wurtzite AlP by PBE → total energy per atom referenced to the zinc-blende (B3) structure 4.10 meV atom⁻¹
CdF4Zn (space group Cmmm), under 9 GPa pressure by HSE06@PBE → calculated E_gap 5.38 eV
MoO6W (space group Amm2), +2% (001) biaxial strain, out-of-plane dimension fixed by PBEsol → strain energy 12.43 meV atom⁻¹, average in-plane normal stress (+ tensile, − compressive) 6.840 GPa
Co3W (space group Pm-3m) by PET-OMat-S (machine-learned potential) → vL (polycrystal) 5.741 km/s, transverse acoustic velocity vT in polycrystalline form 3.150 km/s, Debye temperature derived from elastic moduli 462.2 K
BaPbZr2O6 (space group Pmm2), +3% uniaxial strain along [001], other dimensions held by LDA (remark: doubtful) → mean nearest-neighbor separation 2.150 angstrom, shortest Ba–neighbor distance in the first coordination shell 2.818 angstrom
HfNb3S8 (space group P2/m) by LDA → mean density of states in a window of roughly ±0.4 eV centred on EF 0.455 states/eV per atom
Lu2O3 (space group P6/mmm) by PBEsol → atomic volume 16.6 Å³/atom; vs measured: Lu2O3 (I213): volume 13.94 Å³/atom (diffraction)
C5NbSi4 (space group R3m) by PBE → atomic volume 11.2 Å³/atom
Fe2HfO6Sr (space group R3), biaxial ε∥ = +3%, (0001) plane by r2SCANh → calculated E_gap 3.13 eV
Cu5S4Se (space group R3m) by PBE → mean density of states in a window of roughly ±0.2 eV centred on EF 0.780 states/eV per atom
hexagonal Na3Sb (space group P63/mmc) by GW (G0W0 from PBE) → calculated min. direct gap 1.040 eV; vs measured: band gap 1.1 eV (α)
MgTe3Zn2 (space group Imm2), biaxial ε∥ = +3%, (001) plane by PBE → atomic volume 31.7 Å³/atom
In2LiY2Zn (space group P-6m2) by PET-OMat-S (machine-learned potential) → heat of formation -0.41 eV atom⁻¹
CGe3Sn4 (space group P-43m) by PBEsol → atomic volume 24.9 Å³/atom
CuZr3 (space group Pm-3m), -1.5% [111] uniaxial strain by MEAM (force field) → strain energy 2.038 meV atom⁻¹, uniaxial stress (tension positive) -2.156 GPa
CsCdCl3 (space group R-3m) by PBEsol → atomic volume 29.4 Å³/atom; vs measured: CsCdCl3 (P63/mmc): volume 29.21 Å³/atom (diffraction)
1T-HfSe2 (space group P-3m1), +1.6% [11-20] uniaxial strain by PBE+D3(BJ) → lowest zone-center optical phonon frequency (negative if imaginary) 96.38 cm-1
AlS, 2D form, lattice fixed to that of GaS by HSE06@PBE → EA 3.67 eV
GaLiS2 (space group Fdd2) by PBEsol → atomic volume 20.1 Å³/atom; vs measured: GaLiS2 (Pna21): volume 19.90 Å³/atom (diffraction)
B2Al2N3P (space group Pm) by PBEsol → lowest zone-center optical phonon frequency (negative if imaginary) 186.6 cm-1, mean electronic dielectric constant ε∞ 6.777, long-wavelength index of refraction (isotropic average) 2.603
F4MgZn (space group Cmmm) by PBE → heat of formation -2.92 eV atom⁻¹
C3NbSi2 (space group P3m1), biaxial ε∥ = -1.2%, (11-20) plane by LDA → calculated E_gap 0.00 eV
Sc2TaNbO8 (space group I-4) by vdW-DF2 (remark: doubtful: it includes the strain energy of another functional's geometry) → heat of formation -3.43 eV atom⁻¹
MgS2Se2Zn3 (space group P3m1), +1% [1-100] uniaxial strain by SevenNet-0 (machine-learned potential) → strain energy 0.452 meV atom⁻¹, uniaxial stress (tension positive) 0.640 GPa